Computed values

In the lab, Se (P3121) shows a = 4.366, c = 4.959 Å (grey hexagonal) and a density of 4.8 g/cm³ (hexagonal, 300 K). According to r2SCAN+D3(BJ), trigonal Se in P3121 has a unit-cell parameter a of 4.325 Å, a cell length c of 5.022 Å, a calculated density of 4.837 g/cc, an average nearest-neighbor distance of 2.383 Å and a minimum nearest-neighbour distance for Se of 2.383 Å.
In the lab, GaN (P63mc) shows a = 3.189, c = 5.186 Å (wurtzite, quoted experimental value) and a density of 6.15 g/cm³ (wurtzite, 300 K). According to r²SCAN, wurtzite gallium(III) nitride has a unit-cell parameter a of 3.183 Å, a cell length c of 5.184 Å, a calculated density of 6.114 g/cc, an average nearest-neighbor distance of 1.946 Å, a distance from gallium to the closest atom in its first coordination shell of 1.946 Å and a longest Ga bond length in the first coordination shell of 1.953 Å.
In experiments on AgP2 (P21/c), a = 6.217, b = 5.059, c = 7.806 Å (on the paper's own axes). In experiments on unstrained AgP2 (P21/c), the density is 5.01 g/cm³. According to r²SCAN, silver diphosphide (AgP2) in No. 14 (+2% isotropic strain within the (100) plane) has a unit-cell parameter a of 6.114 Å, a b-axis length of 5.186 Å, a cell length c of 8.000 Å, a calculated density of 4.835 g/cc, an average nearest-neighbor distance of 2.312 Å and a distance from phosphorus to the closest atom in its first coordination shell of 2.210 Å.
According to r2SCAN+D3(BJ), Hg2SSe3Te2 in No. 8 (-0.75% isotropic strain within the (001) plane) has a unit-cell parameter a of 14.17 Å, a b-axis length of 3.916 Å, a cell length c of 7.822 Å, a calculated density of 7.231 g/cc, an average nearest-neighbor distance of 2.551 Å and a distance from selenium to the closest atom in its first coordination shell of 2.516 Å.
At the r²SCAN level, MgHg4STe4 in I-4m2 (+0.75% biaxial strain in the (001) plane) shows a unit-cell parameter a of 4.602 Å, a cell length c of 31.38 Å, a calculated density of 6.840 g/cc, an average nearest-neighbor distance of 2.762 Å, a distance from tellurium to the closest atom in its first coordination shell of 2.794 Å and a longest Te bond length in the first coordination shell of 2.847 Å.
Measurements on Sr2AlTaO6 (Fm-3m) at ambient pressure find a = 7.795 Å (polycrystal). According to HSE, double perovskite strontium aluminum tantalate in No. 225 (pressure: 2 GPa) has a unit-cell parameter a of 7.758 Å, a calculated density of 6.817 g/cc, an average nearest-neighbor distance of 2.080 Å, a distance from aluminum to the closest atom in its first coordination shell of 1.907 Å, a longest Al bond length in the first coordination shell of 1.907 Å and a relative volume variation of -1.034 %.
At the HSE level, Cu4K4S3Se in No. 44 shows a unit-cell parameter a of 4.054 Å, a b-axis length of 19.11 Å, a cell length c of 7.027 Å, a calculated density of 3.574 g/cc, an average nearest-neighbor distance of 2.651 Å and a distance from copper to the closest atom in its first coordination shell of 2.260 Å.
At the r2SCAN+D3(BJ) level, MoSSe in Cm (+2.25% biaxial strain in the (100) plane) shows a unit-cell parameter a of 12.66 Å, a b-axis length of 3.310 Å, a cell length c of 5.718 Å, a calculated density of 5.787 g/cc, an average nearest-neighbor distance of 2.455 Å and a distance from selenium to the closest atom in its first coordination shell of 2.541 Å.
Experiment gives Ca2Ta2O7 (pyrochlore, Fd-3m) at ambient pressure a = 10.42 Å. At the r²SCAN level, pyrochlore calcium pyrotantalate (pressure: 5 GPa) shows a unit-cell parameter a of 10.33 Å, a calculated density of 6.674 g/cc, an average nearest-neighbor distance of 2.037 Å, a distance from calcium to the closest atom in its first coordination shell of 2.237 Å, a longest Ca bond length in the first coordination shell of 2.237 Å and a relative volume variation of -2.857 %.
At the HSE level, Li2NaSb in No. 225 shows a unit-cell parameter a of 6.798 Å, a calculated density of 3.354 g/cc, an average nearest-neighbor distance of 2.944 Å, an average distance from Li to its 8 nearest neighbors of 2.944 Å and an average distance from Na to its 8 nearest neighbors of 2.944 Å.
According to r²SCAN, CoPt8 in No. 139 has a unit-cell parameter a of 8.307 Å, a cell length c of 3.898 Å, a calculated density of 20.00 g/cc, an average nearest-neighbor distance of 2.717 Å, a distance from cobalt to the closest atom in its first coordination shell of 2.728 Å and a longest Co bond length in the first coordination shell of 2.732 Å.
When AsCuSe (Pbcn) is measured, the density is 5.5 g/cm³ (single crystal, measured density). At the r²SCAN level, AsCuSe in No. 164 shows a unit-cell parameter a of 3.918 Å, a cell length c of 9.691 Å, a calculated density of 5.604 g/cc and an average nearest-neighbor distance of 2.352 Å.